Calculated properties

formula, space group, system, method, result, experiment
ordered Sc0.5In0.5N, No. 160, at p = 10 GPa, r2SCAN+rVV10, me* 0.23 m_e, -
zinc-blende AlN, -, -, GW (G0W0 from PBE), calculated minimum direct band gap 5.768 eV, "AlN (F-43m): smallest direct gap = 5.93 eV (film, spectroscopic ellipsometry)"
L21 Cu2InTi, -, -, DFT-LDA, C44 96.43 GPa; Hill-averaged Poisson ratio 0.336; longitudinal wave velocity of the polycrystalline aggregate 5.128 km s⁻¹; transverse acoustic velocity vT in polycrystalline form 2.550 km s⁻¹; Debye temperature from elastic constants 351.9 K, -
RhRu3, No. 187, -, GGA-PBEsol, direction-averaged resistivity scaling figure of merit (ρ0λ) 5.442 10⁻¹⁶ Ω m²; basal-plane ρλ 4.855 10⁻¹⁶ Ω m²; ρλ figure of merit for c-axis transport 7.178 10⁻¹⁶ Ω m²; Hill-averaged Poisson ratio 0.265; longitudinal wave velocity of the polycrystalline aggregate 6.789 km s⁻¹; transverse acoustic velocity vT in polycrystalline form 3.841 km s⁻¹, -
AsBGaSb, No. 160, -, MACE-MPA-0 (machine-learned potential), V/N 21.0 Å^3/atom, -
HgTe, No. 216, -, SCAN, V/N 34.1 Å^3/atom, volume = 33.70 Å³/atom (diffraction)
VTiSi4, F222, -, GGA-PBEsol, lowest zone-center optical phonon frequency (negative if imaginary) 187.3 1/cm; electron-phonon coupling strength λ 0.193; electronic MFP λe (T = 300 K) 15.18 nm, -
AuCu3-type In3Y, -, +1% biaxial strain parallel to (001), DFT-LDA, calculated electronic band gap 0.00 eV, "unstrained In3Y (Pm-3m): band gap = 0 eV (a metal, no gap)"